DFT results

Crystal; Symmetry; Case; Functional; Remark; Result; expt.
CaZn2Sb2; P-3m1; (0001) biaxial strain, ε_∥ = +2%, ε_⊥ = 0; AM05; doubtful; near-Fermi-level density of states (DOS, window half-width ≈ 0.2 eV) 0.051 states/eV per atom; -
alpha-Ti; P63/mmc; -; revPBE; -; "near-Fermi-level density of states (DOS, window half-width ≈ 0.2 eV) 1.040 states/eV per atom; average electron speed at the Fermi level 2.827 10⁵ m/s"; -
cubic Laves phase ZrMo2; -; (001) biaxial strain, ε_∥ = +2.4%, ε_⊥ = 0; RPBE; -; near-Fermi-level density of states (DOS, window half-width ≈ 0.2 eV) 0.572 states/eV per atom; -
fcc Ir; Fm-3m; at 2.5 GPa; DFT (PBE); -; "near-Fermi-level density of states (DOS, window half-width ≈ 0.2 eV) 0.888 states/eV per atom; average electron speed at the Fermi level 8.072 10⁵ m/s; ħω_p (directional average) 10.79 eV; ρ_0λ averaged over transport directions 3.663 10⁻¹⁶ Ω m²"; Ir (Fm-3m): product of resistivity and mean free path 3.8 10⁻¹⁶ Ω m² (film, 295 K, by Fuchs' model, Fuchs-Sondheimer fit of resistivity against thickness)
rock salt scandium monophosphide; -; -; DFT (PBE); -; near-Fermi-level density of states (DOS, window half-width ≈ 0.2 eV) 0.126 states/eV per atom; -
W3Ta; P42/mmc; in the unit cell of W3Mo; DFT (PBEsol); -; near-Fermi-level density of states (DOS, window half-width ≈ 0.2 eV) 0.604 states/eV per atom; -
α-elemental tin; Fd-3m; under an applied pressure of 1 GPa; r2SCAN+rVV10; -; near-Fermi-level density of states (DOS, window half-width ≈ 0.2 eV) 0.022 states/eV per atom; -
CdCu2S2; I4/mmm; -; r2SCAN+rVV10; -; near-Fermi-level density of states (DOS, window half-width ≈ 0.2 eV) 0.277 states/eV per atom; -
B2 rhodium aluminide; -; -; optB88-vdW; -; "near-Fermi-level density of states (DOS, window half-width ≈ 0.2 eV) 0.310 states/eV per atom; average electron speed at the Fermi level 5.088 10⁵ m/s"; -
rock salt titanium(III) nitride; Fm-3m; -; vdW-DF-cx; -; "near-Fermi-level density of states (DOS, window half-width ≈ 0.2 eV) 0.409 states/eV per atom; average electron speed at the Fermi level 7.245 10⁵ m/s"; -
NaHg2; Fd-3m; -; DFT (PBEsol); -; near-Fermi-level density of states (DOS, window half-width ≈ 0.2 eV) 0.366 states/eV per atom; -
rock-salt TaC; Fm-3m; -0.8% biaxial strain in the (001) plane; DFT (PBE); -; "near-Fermi-level density of states (DOS, window half-width ≈ 0.2 eV) 0.318 states/eV per atom; average electron speed at the Fermi level 9.508 10⁵ m/s; total energy per atom referenced to zero strain 3.827 meV atom⁻¹; mean biaxial stress (tension positive) -6.498 GPa"; -
niggliite (PtSn); -; -; optB88-vdW; -; "near-Fermi-level density of states (DOS, window half-width ≈ 0.2 eV) 0.402 states/eV per atom; average electron speed at the Fermi level 9.010 10⁵ m/s"; -
LiMgPdSn; F-43m; -; DFT (PBEsol); -; "near-Fermi-level density of states (DOS, window half-width ≈ 0.2 eV) 0.268 states/eV per atom; average electron speed at the Fermi level 9.807 10⁵ m/s; VRH shear modulus G 41.67 GPa; Young's modulus (Voigt–Reuss–Hill average) 107.2 GPa; single-crystal elastic constant C11 109.0 GPa; single-crystal elastic constant C12 70.85 GPa"; -
YAg2B2C; I4/mmm; -; DFT (PBEsol); -; "near-Fermi-level density of states (DOS, window half-width ≈ 0.2 eV) 0.250 states/eV per atom; VRH shear modulus G 53.70 GPa; Young's modulus (Voigt–Reuss–Hill average) 143.9 GPa; single-crystal elastic constant C11 210.1 GPa; single-crystal elastic constant C12 141.3 GPa; single-crystal elastic constant C13 93.41 GPa"; -
ZrIn; P4/nmm; in the unit cell of ZrAg; PW91+SOC; -; "near-Fermi-level density of states (DOS, window half-width ≈ 0.2 eV) 1.172 states/eV per atom; average electron speed at the Fermi level 2.978 10⁵ m/s"; -
Ni3Si; Pm-3m; -0.8% uniaxial strain along [110]; DFT (PBE); doubtful; near-Fermi-level density of states (DOS, window half-width ≈ 0.2 eV) 0.471 states/eV per atom; -
bcc molybdenum; -; under an applied pressure of 2.5 GPa; vdW-DF-C09; -; "near-Fermi-level density of states (DOS, window half-width ≈ 0.2 eV) 0.624 states/eV per atom; average electron speed at the Fermi level 8.037 10⁵ m/s"; -
Zr2TiC3; P-3m1; -; DFT (PBE); -; near-Fermi-level density of states (DOS, window half-width ≈ 0.2 eV) 0.153 states/eV per atom; -
AgAlSi; P4/nmm; -; DFT (PBEsol); -; "near-Fermi-level density of states (DOS, window half-width ≈ 0.2 eV) 0.281 states/eV per atom; ħω_p (directional average) 5.532 eV; ω_p (basal plane) 6.113 eV; ρ_0λ averaged over transport directions 14.58 10⁻¹⁶ Ω m²; (ρλ)_ab 12.17 10⁻¹⁶ Ω m²; out-of-plane (c-axis) ρλ product 24.16 10⁻¹⁶ Ω m²"; -
KSn; Cmcm; -; DFT (PBE); -; near-Fermi-level density of states (DOS, window half-width ≈ 0.2 eV) 0.468 states/eV per atom; -
ordered Ta0.5Nb0.5Si; Fm-3m; -; r2SCAN meta-GGA; -; "near-Fermi-level density of states (DOS, window half-width ≈ 0.2 eV) 0.737 states/eV per atom; average electron speed at the Fermi level 4.960 10⁵ m/s; ħω_p (directional average) 6.234 eV; ρ_0λ averaged over transport directions 7.406 10⁻¹⁶ Ω m²"; -
α-ZrSi; Pnma; -; DFT (PBEsol); -; "near-Fermi-level density of states (DOS, window half-width ≈ 0.2 eV) 0.269 states/eV per atom; VRH shear modulus G 99.16 GPa; Young's modulus (Voigt–Reuss–Hill average) 244.3 GPa; Poisson's ratio (Hill) 0.232; v_L (polycrystal) 7.046 km/s; S-wave velocity of the polycrystalline material 4.163 km/s"; -
L12 TiIr3; Pm-3m; -; vdW-DF2; -; "near-Fermi-level density of states (DOS, window half-width ≈ 0.2 eV) 0.830 states/eV per atom; average electron speed at the Fermi level 4.296 10⁵ m/s; VRH shear modulus G 127.2 GPa; Young's modulus (Voigt–Reuss–Hill average) 322.2 GPa; single-crystal elastic constant C11 336.6 GPa; single-crystal elastic constant C12 177.5 GPa"; -
W2Mo; P-3m1; -; r2SCAN meta-GGA; -; "near-Fermi-level density of states (DOS, window half-width ≈ 0.2 eV) 0.446 states/eV per atom; average electron speed at the Fermi level 8.255 10⁵ m/s; ħω_p (directional average) 7.819 eV; ω_p (basal plane) 7.778 eV; Drude plasma frequency for light polarized along c 7.901 eV; ρ_0λ averaged over transport directions 7.786 10⁻¹⁶ Ω m²"; -
L21 ScNi2Sn; -; -; SCAN; -; "near-Fermi-level density of states (DOS, window half-width ≈ 0.2 eV) 0.587 states/eV per atom; average electron speed at the Fermi level 3.966 10⁵ m/s"; -
NaAlSi; P4/nmm; at 2 GPa; DFT-LDA; -; near-Fermi-level density of states (DOS, window half-width ≈ 0.2 eV) 0.156 states/eV per atom; -
GaAlAs2; R-3m; -; DFT (PBEsol); -; "near-Fermi-level density of states (DOS, window half-width ≈ 0.2 eV) 0.501 states/eV per atom; average electron speed at the Fermi level 7.377 10⁵ m/s"; -
HfTaN2; P-6m2; -; DFT (PBEsol); -; "near-Fermi-level density of states (DOS, window half-width ≈ 0.2 eV) 0.321 states/eV per atom; average electron speed at the Fermi level 5.000 10⁵ m/s; ħω_p (directional average) 4.534 eV; ω_p (basal plane) 3.689 eV; Drude plasma frequency for light polarized along c 5.869 eV; ρ_0λ averaged over transport directions 12.99 10⁻¹⁶ Ω m²"; -
diplatinum silicide; I4/mmm; biaxially strained by +1.5% in the (001) plane; DFT (PBEsol); -; "near-Fermi-level density of states (DOS, window half-width ≈ 0.2 eV) 0.339 states/eV per atom; average electron speed at the Fermi level 7.887 10⁵ m/s; ħω_p (directional average) 6.840 eV; ω_p (basal plane) 5.984 eV; Drude plasma frequency for light polarized along c 8.290 eV; ρ_0λ averaged over transport directions 10.93 10⁻¹⁶ Ω m²"; -
NaTl-type LiZn; Fd-3m; +5.4% shear strain between [001] and [110]; r2SCAN meta-GGA; -; "near-Fermi-level density of states (DOS, window half-width ≈ 0.2 eV) 0.293 states/eV per atom; average electron speed at the Fermi level 10.55 10⁵ m/s; ħω_p (directional average) 8.110 eV; ρ_0λ averaged over transport directions 8.404 10⁻¹⁶ Ω m²; total energy per atom referenced to zero strain 5.929 meV atom⁻¹; shearing stress (τ) 2.637 GPa"; -
A15 V3Au; Pm-3n; -; revPBE; -; near-Fermi-level density of states (DOS, window half-width ≈ 0.2 eV) 1.777 states/eV per atom; -